{"compound": "Si5C3", "space_group": "P-43m", "system": "neutral Si_C center, 32-atom cell, Si-rich", "method": "PET-OMat-S (machine-learned potential)", "formation energy [eV]": 1.12}
{"compound": "Hf2CN", "space_group": "C2/m", "method": "DFT (PBE)", "lattice constant a [Å]": 10.79, "lattice constant b [Å]": 3.256, "lattice constant c [Å]": 5.635, "density [g/cm³]": 13.05, "mean distance to the nearest neighbour [Å]": 2.285, "β of the conventional cell [°]": 100.0}
{"compound": "V2SeTe3", "space_group": "P3m1", "method": "PBE+D3(BJ)", "lattice constant a [Å]": 3.477, "lattice constant c [Å]": 13.03}
{"compound": "SiC", "space_group": "C2", "system": "neutral Si_C center (site 3 of 3), 30-atom cell, C-rich", "method": "PBEsol+D3(BJ)", "remark": "doubtful: it includes the strain energy of another functional's geometry", "formation energy [eV]": -1.64}
{"compound": "SiGe2N4", "space_group": "P2_1/m", "method": "DFT (PBEsol)", "energy of mixing from Si3N4 and Ge3N4 in the P63/m structure [meV/atom]": 7.439}
{"compound": "C40 TaSi2", "space_group": "P6422", "method": "DFT (PBEsol)", "lattice constant a [Å]": 4.765, "lattice constant c [Å]": 6.555, "measured": "a = 4.77, c = 6.55 Å (C40)"}
{"compound": "In4S5Se", "space_group": "C2", "system": "(100) surface, 19.5 Å film", "method": "DFT (PBE)", "calculated band gap [eV]": 0.45}
{"compound": "2H-WSSe", "system": "2D slab, 1 layer", "method": "DFT (r2SCAN)", "remark": "doubtful", "ionization energy [eV]": 6.01}
{"compound": "Hf2ZrS3Se3", "system": "neutral S-on-Se antisite (next to 1 Hf and 2 Zr) in a sheet, 27-atom cell", "method": "hybrid DFT (HSE06)", "calculated widest gap near the Fermi level [eV]": 1.472, "calculated gap between filled and empty levels [eV]": 1.472}
{"compound": "Li4Cl3Br", "space_group": "Cmmm", "system": "neutral Br vacancy, 32-atom cell, from the pure elements", "method": "PET-OMat-S (machine-learned potential)", "formation energy [eV]": 3.89}
{"compound": "w-BN (11-20)", "space_group": "P6_3mc", "system": "3.8 Å film", "method": "GLLB-SC", "calculated smallest direct gap [eV]": 4.969, "measured": "BN (hexagonal (layered), P63/mmc): smallest direct gap 6.42 eV (film, 300 K, photocurrent excitation spectroscopy)"}
{"compound": "BiSbTe3", "system": "2D slab", "method": "DFT (PBEsol)", "ionization energy [eV]": 5.24}
{"compound": "cubic GeTe", "space_group": "Fm-3m", "system": "(100) surface, 18.0 Å film", "method": "DFT (r2SCAN)", "ionization energy [eV]": 4.34}
{"compound": "AgTlSe2", "space_group": "R3m", "method": "PET-OMat-S (machine-learned potential)", "formation energy [eV/atom]": -0.17}
{"compound": "SrCu2Sb2", "space_group": "P4/nmm", "system": "neutral V_Sb center (5-fold site), 30-atom cell", "method": "DFT (r2SCAN)", "density of states within about 0.4 eV of the Fermi level [states/eV per atom]": 0.268}
{"compound": "In4GaPAs4 (100)", "space_group": "I-4m2", "system": "4.2 Å film", "method": "hybrid DFT (HSE06)", "ionization energy [eV]": 5.49}